DFT results

trigonal Pb4Sn5Si3 (P3m1, #156)
functional: WC
average DOS within approximately ±0.4 eV of the Fermi level: 0.242 states/eV per atom

tetragonal Pb4CdS3Se2 (I4/mmm, #139)
functional: PET-OMAD-S (machine-learned potential)
heat of formation: -0.5 eV per atom

tetragonal SnInMgAs (P4mm, #99)
functional: TM
remark: doubtful
average Fermi velocity: 7.460 10⁵ m/s

rhombohedral W3MoPb6O18 (R3, #146)
functional: MACE-MPA-0 (machine-learned potential)
lowest optical phonon frequency at Γ (imaginary shown as negative): 38.32 1/cm

orthorhombic CoGeF4 (Pmn21, #31)
functional: PBEsol
average volume per atom: 14 A^3/atom

trigonal Ni2CoTi3Si3 (P3m1, #156)
functional: vdW-DF
average DOS within approximately ±0.2 eV of the Fermi level: 0.509 states/eV per atom

monoclinic Sc6AsP2Sb3 (C2/m, #12), -1.5% (010) biaxial strain
functional: SevenNet-l3i5 (machine-learned potential)
energy relative to the unstrained structure: 3.651 meV/atom
average of the two in-plane principal stresses (tension taken as positive): -1.772 GPa

Pt2AgCu2 (I4mm)
functional: EAM (force field)
G_Hill: 49.22 GPa
VRH Young's modulus: 133.5 GPa
second-order elastic constant C11: 239.7 GPa
second-order elastic constant C12: 111.1 GPa
second-order elastic constant C13: 134.4 GPa
second-order elastic constant C33: 168.6 GPa

tetragonal AuCuCs2I6 (I4/mmm, #139)
functional: r2SCAN
average volume per atom: 41 A^3/atom

rhombohedral Al3Se2 (R-3m, #166)
functional: PBEsol
heat of formation: -0.3 eV per atom

monoclinic C8H4As2 (P21/c, #14), under 4 GPa pressure
functional: r2SCAN+D3(BJ)
electron effective mass: 0.57 m0

Ta4NbC4 (I4/m)
functional: MACE-MPA-0 (machine-learned potential)
bulk elastic modulus: 296 GPa

hexagonal AgSrAs (P63/mmc, #194)
functional: r2SCAN
average volume per atom: 25 A^3/atom
experiment: volume 24.55 Å³/atom (diffraction)

CrZn (Pm-3m)
functional: PBEsol+DMFT
largest paramagnetic-state d-shell local moment at long times: 3.599 μB
largest instantaneous d-electron local moment: 3.806 μB

monoclinic BiSbTe2O7 (C2/c, #15)
functional: MACE-MPA-0 (machine-learned potential)
average volume per atom: 17 A^3/atom

cubic Ni7Rh (Fm-3m, #225)
functional: GAM
heat of formation: 0.0 eV per atom

rhombohedral AlIn3YN5 (R3m, #160)
functional: r2SCAN+D3(BJ)-ATM
average volume per atom: 15 A^3/atom

cubic LiNiMg2 (Fm-3m, #225)
functional: SCAN
average DOS within approximately ±0.2 eV of the Fermi level: 0.457 states/eV per atom
average Fermi velocity: 6.741 10⁵ m/s

hexagonal Bi2ZnZr6 (P-62m, #189)
functional: PBEsol
second-order elastic constant C33: 153.9 GPa
second-order elastic constant C44: 69.03 GPa
ν (Hill average): 0.277
polycrystalline longitudinal sound velocity: 4.682 km s⁻¹
aggregate shear-wave velocity VS: 2.600 km s⁻¹
Debye temperature from elastic wave velocities: 307.5 K

YbBO3 (R-3c)
functional: TASK
remark: 4f levels left out
50th-percentile optical transition energy: 13.63 eV

rhombohedral PtAg4 (R-3m, #166)
functional: AM05
remark: doubtful: it includes the strain energy of another functional's geometry
heat of formation: 0.0 eV per atom

monoclinic Co6Hf4Mg3Li (Pm, #6)
functional: r2SCAN
calculated band gap: 0.0 eV

monoclinic Hf3S4Te2 (C2/m, #12)
functional: r2SCAN
average DOS within approximately ±0.2 eV of the Fermi level: 0.102 states/eV per atom

orthorhombic Ir2PtCo2Mn3 (Fmm2, #42)
functional: HSE06
remark: not the ground state
magnetic moment: 0.0 Bohr magnetons per atom

orthorhombic Hg3MgSe4 (Amm2, #38)
functional: r2SCAN
ρ: 6.795 g/cm^3
mean nearest-neighbour (NN) spacing: 2.631 Å

tetragonal Pd6MnTa (P4/mmm, #123), under 5 GPa pressure
functional: r2SCAN
average volume per atom: 15 A^3/atom

15R-carborundum (R3m, #160), -0.8% uniaxial deformation along [1-100]
functional: MEAM (force field)
energy relative to the unstrained structure: 0.747 meV/atom
uniaxial normal stress (compression negative): -2.864 GPa

monoclinic BiSc3SeS5 (P21/m, #11)
functional: GLLB-SC
electron effective mass: 1.09 m0

trigonal La2Cs2OSe3 (P3m1, #156)
functional: r2SCAN
remark: doubtful: the cell is unstable against strain in DFT
second-order elastic constant C11: -173.8 GPa
second-order elastic constant C12: 273.3 GPa
second-order elastic constant C13: 21.11 GPa
second-order elastic constant C33: 68.25 GPa
second-order elastic constant C44: 14.03 GPa

tetragonal AgPbTeF (P4/nmm, #129)
functional: WC
electron effective mass: 0.26 m0

alpha-SnO (P4/nmm), -2.4% uniaxial strain along [110]
functional: r2SCAN+D3(BJ)
unit-cell parameter a: 3.751 Å
lattice parameter c: 4.822 Å
ρ: 6.597 g/cm^3
mean nearest-neighbour (NN) spacing: 2.206 Å
minimum first-shell distance around O: 2.206 Å
maximum first-shell O–neighbour separation r_max: 2.206 Å
experiment: unstrained SnO (P4/nmm): density 6.45 g/cm³ (given as specific gravity); unstrained SnO (black, litharge type, P4/nmm): a = 3.803, c = 4.838 Å

tetragonal GaAg8 (I4/mmm, #139)
functional: PBEsol
average volume per atom: 17 A^3/atom